Computed values

When HfZrS3Te (P3m1) is calculated with vdW-DF-C09, the volume per atom is 23.6 Å³ per atom. When Ag3Rh3Ir6Al4 (Cm) (under an applied pressure of 2 GPa) is calculated with PBEsol, the volume per atom is 14.2 Å³ per atom. We ran PBEsol on ZnAl2B6 (P63/mmc) and found that its volume per atom is 8.6 Å³ per atom. When CsUCuSe3 (Cmcm) (+1% isotropic strain within the (100) plane) is calculated with SevenNet-l3i5 (machine-learned potential), the volume per atom is 30.6 Å³ per atom. Experiment gives unstrained CsUCuSe3 (Cmcm) a volume of 29.22 Å³/atom (153 K, diffraction).